DFT results

Compound	Space group	Case	Method	Result	observed
BaMgI4	I-4	-	HSE06	computed VBM–CBM gap 4.15 eV	-
LuY2Fe3Al3	R-3m	-	r²SCAN	magnetic moment per atom 0.00 μB/atom	-
TlAuS2	Pnnm	-	r²SCAN	computed min. direct gap 0.39 eV	-
Ba$_3$Sn$_5$	Cmcm	-	r²SCAN	V/N 35.6 Å³/atom	volume 34.51 Å³/atom (diffraction)
O$_{11}$V$_5$	C2	-	r²SCAN	magnetic moment per atom 0.06 μB/atom	-
AgCuO	I4/mmm	spin-unpolarized	HSE06	V/N 16.4 Å³/atom	-
K$_2$Li$_4$Te$_3$	Pnma	-	r²SCAN	high-frequency dielectric constant ε$_∞$ (r2SCAN) 4.27	-
Gd2GeMoO8	I-4	-	r²SCAN	magnetic moment per atom 0.00 μB/atom	-